Calculated properties

Crystal; Space group; System; Functional; Remark; Result; observed
CuCdInS3; Cm; -; DFT (PBEsol); -; bulk elastic modulus 70 GPa; -
Zn2HfO4; C2/m; +1% biaxial strain in the (010) plane; MACE-MPA-0+D3(BJ) (machine-learned potential); without LO-TO splitting; ω_max(Γ) 698 1/cm; -
VN2F4; P-1; -; rVV10; -; "GH 6.76 GPa; Young's modulus E in the Hill approximation 17.71 GPa; maximum spin magnetic moment on a single atom 0.804 μ_B; Poisson's ratio νH in the Hill approximation 0.309"; -
Cu2InN; R-3m; -; hybrid DFT (HSE06); -; volume per atom 14 Å^3/atom; -
ordered Hf0.5Ti0.5GeO4; Cmmm; -; hybrid DFT (HSE06); -; computed energy gap 3.1 eV; -
TiMo2NbC2; Pm; -; DFT (PBEsol); -; "average DOS within approximately ±0.2 eV of the Fermi level 0.414 states/eV per atom; GH 125.2 GPa; Young's modulus E in the Hill approximation 320.1 GPa; isotropically averaged Drude plasma energy 3.571 eV; mean ρ0 × λ over crystal directions 16.29 10⁻¹⁶ Ω m²; Poisson's ratio νH in the Hill approximation 0.278"; -
spinel MnV2O4; -; -; DFT (r2SCAN); not the ground state; E_form -2.5 eV per atom; -
K5LiO2Po; P4/mmm; -; DFT (r2SCAN); -; E_form -1.3 eV per atom; -
SiSe2; I-42d; at 6 GPa; WC; -; volume per atom 21 Å^3/atom; SiSe2 (Ibam) at ambient pressure: volume 28.25 Å³/atom (diffraction)
NiAs-type TiAs; -; at 6 GPa; DFT (r2SCAN); -; "average DOS within approximately ±0.2 eV of the Fermi level 0.722 states/eV per atom; avg. Fermi velocity vF 3.298 10⁵ m/s; isotropically averaged Drude plasma energy 3.624 eV; unscreened plasma energy in the basal plane 3.134 eV; Drude plasma frequency for light polarized along c 4.444 eV; mean ρ0 × λ over crystal directions 12.96 10⁻¹⁶ Ω m²"; -
BaNiO3; P63mc; -3% uniaxial strain along [11-20]; DFT (PBEsol); -; mean lateral strain ε_lat 0.612 %; -
MgLu3Y2; P4/mmm; -; DFT (LDA); -; average DOS within approximately ±0.2 eV of the Fermi level 1.325 states/eV per atom; -